When Ge3PdSr [#42] is calculated with MS-PBEl, the theoretical band gap is 0.0 eV. As measured, Ge3PdSr (BaNiSn3 type, I4mm) has a band gap of 0 eV (a metal, no gap).
We ran GGA-PBEsol on the (11-20) facet of Co6Pd [#166] (6.3-Å-thick slab) and found that its surface energy is 2.5 J/m2.
We ran DFT-LDA on the (010) facet of O3PbTi [#12] (5.7-Å-thick slab) (remark: doubtful: it includes the strain energy of another functional's geometry) and found that its surface energy is 0.8 J/m2.
When CaMg6Zn6 [#191] is calculated with GAM, the density of states within about 0.4 eV of the Fermi level is 0.306 states/eV per atom.
When a neutral Cu vacancy defect (Vac_Cu) in Cu2MnNi [#123] (32 atoms/cell) is calculated with GGA-PBEsol, the density of states within about 0.4 eV of the Fermi level is 0.489 states/eV per atom, the spin polarisation near the Fermi level is -34.11 %, the net spin moment of the cell is 36.51 μB and the largest spin moment on one atom is 3.646 μB.
When InPd5 [#155] is calculated with MS-PBEl, the density of states within about 0.4 eV of the Fermi level is 1.028 states/eV per atom.
We ran HSE on AgCu5Zn4 [P4/mmm] and found that its density of states within about 0.2 eV of the Fermi level is 0.214 states/eV per atom.
We ran HISS on the (110) surface of K2MnHgCl6 [P-1] (10.8 Å film) (remark: not the ground state) and found that its electron affinity is 3.6 eV.
We ran AM05 on a neutral Sr vacancy defect (Vac_Sr) (5-fold site) in As2CdSr2 [#36] (30-atom simulation cell, with respect to the elemental phases) (remark: doubtful: it includes the strain energy of another functional's geometry) and found that its defect formation energy is 4.2 eV.
We ran GGA-PBEsol on In4N6ScY [#12] and found that its hole mass (harmonic mean over directions) is 0.448 m_e, its shear modulus (Hill average) is 100.1 GPa, its Young's modulus (Hill average) is 253.4 GPa, its highest zone-centre vibration of the computed cell is 572.5 cm⁻¹, its energy of mixing from ScIn2N3 and YIn2N3 in the Immm structure is 2.423 meV/atom and its Poisson's ratio (Hill average) is 0.265.
When Cs4Sn3PbBr12 [I4/m] is calculated with GGA-PBEsol, the mean electron mass is 0.14 m_e.
When a Cu substitutional on Pt (Cu_Pt) in CaO4Pt2 [#131] (1 out of 8) is calculated with r2SCAN+rVV10, the density of states within about 0.4 eV of the Fermi level is 0.570 states/eV per atom.
We ran GGA-PBEsol on a Sc substitutional on La (Sc_La) (7-fold site) in La5O9Y [#157] (1 out of 10) and found that its theoretical widest gap near the Fermi level is 3.702 eV and its theoretical gap between filled and empty levels is 3.702 eV.
When Pt substituting for Al in wurtzite AlN [P63mc] (1 in 36) is calculated with SOGGA, the net spin moment of the cell is 3 μB and the largest spin moment on one atom is 1.307 μB.
When a Sc substitutional on Ti (Sc_Ti) in MAX-phase CGaTi2 (1 out of 16) is calculated with MS-PBEl, the density of states within about 0.4 eV of the Fermi level is 0.377 states/eV per atom.
We ran GGA-PBEsol on the (100) facet of Au3Ga2Y [#12] (7.6-Å-thick slab) and found that its work function is 4.5 eV.
When an As substitutional on Ge (As_Ge) (9-fold site) in Ge4Ni4Sc3 [#71] (1 out of 12) is calculated with PET-OMat-S (machine-learned potential), the substitution energy is -0.6 eV.
When AgGaOS [#24] is calculated with optPBE-vdW (remark: doubtful: it includes the strain energy of another functional's geometry), the energy of formation is -0.9 eV/atom.
We ran GGA-PBEsol on an Al substitutional on Ga (Al_Ga) in orthorhombic perovskite GaLaO3 (1 out of 8) and found that its theoretical widest gap near the Fermi level is 3.875 eV and its theoretical gap between filled and empty levels is 3.875 eV. In the lab, undoped GaLaO3 (Pnma) shows a band gap of 4.4 eV.
When a sheet of Ga6SSe5 is calculated with DFT-LDA (remark: doubtful), the electron affinity is 4.1 eV.
When NbPd7 [#69] is calculated with N12 (remark: doubtful), the density of states within about 0.4 eV of the Fermi level is 0.660 states/eV per atom.
We ran HISS on Re substituting for Mg in Mg2PN3 [Cmc21] (1 in 16) (remark: doubtful: differences from other cells or methods may come from unequal k-meshes, smearings or other settings) and found that its largest spin moment on one atom is 1.611 μB.
We ran GGA-PBEsol on the (11-20) facet of EuPPd [#194] (8.2-Å-thick slab) and found that its mean distance to the nearest neighbour is 2.552 Å, its distance between the film's outermost nuclei is 6.186 Å and its shortest distance between two atoms is 2.329 Å.
We ran r²SCAN on the (100) facet of Ag5Al3 [#12] (4.6-Å-thick slab) and found that its density of states within about 0.2 eV of the Fermi level is 0.363 states/eV per atom.